[Stillinger-Weber (force field)] ordered Cd0.5Zn0.5Se0.5Te0.5 (No. 156) (remark: without LO-TO splitting): top zone-centre optical mode = 301 1/cm
[GGA-PBEsol] zinc-blende CdS (No. 216), at 2 GPa: atomic volume = 24.1 A^3/atom; vs experiment: CdS (F-43m) at ambient pressure: volume 24.81 Å³/atom (diffraction)
[GGA-PBE] HfZr5N6 (No. 12): atomic volume = 12.0 A^3/atom
[HSE06@PBE] LiZnF3 (No. 221): calculated min. direct gap = 3.273 eV
[HSE] Sn5ZnP2BiAs (No. 38): calculated energy gap = 0.00 eV
[GGA-PBE] Cd4Hg2SeS5 (No. 156) (remark: doubtful: it includes the strain energy of another functional's geometry): E_f = -0.45 eV/atom
[SCAN] Pd2PtNiSi4 (No. 6): density of states within about 0.2 eV of the Fermi energy = 0.261 states/eV per atom
[GGA-PBEsol] RuTe2 (Pa-3): atomic volume = 21.9 A^3/atom; vs experiment: volume 21.75 Å³/atom (diffraction)
[HSE06@PBE] LaLuAl2O6 (No. 164): calculated energy gap = 5.19 eV
[GGA-PBE] NbN (No. 225): Poisson's ratio ν_H in the Hill approximation = 0.323, longitudinal wave speed c_L in a polycrystal = 7.599 km s⁻¹, transverse elastic wave velocity in the polycrystal = 3.889 km s⁻¹, θ_D^el = 587.1 K; vs experiment: Poisson's ratio 0.26 (sound velocity), Debye temperature 363 K (calorimetric, heat capacity); NbN (hexagonal epsilon-NbN, P63/mmc): longitudinal speed of sound 8.77 km/s (ceramic, 300 K, ultrasonic interferometry), transverse speed of sound 4.91 km/s (ceramic, 300 K, ultrasonic interferometry)
[r²SCAN] PbBi2RuO6 (R32), at 6 GPa: net spin moment = 0.20 μB per atom
[DFT-LDA] Ag3Cu3In2 (No. 6) (remark: doubtful: it includes the strain energy of another functional's geometry): E_f = 0.06 eV/atom
[r2SCAN+D3(BJ)-ATM] B6N5P (No. 8), +2% biaxial strain in the (010) plane, other dimensions held: calculated energy gap = 1.53 eV
[revPBE] cubic CsO4Cl (F-43m), +2.4% biaxial strain in the (111) plane: softest optical mode frequency at q = 0 (negative if unstable) = 22.33 1/cm
[HSE06@PBE] Ga2AlAs2Sb (No. 44), -1.5% uniaxial strain along [100]: calculated min. direct gap = 1.054 eV
[rSCAN] SnC7 (No. 8) (remark: doubtful: it includes the strain energy of another functional's geometry): E_f = 0.70 eV/atom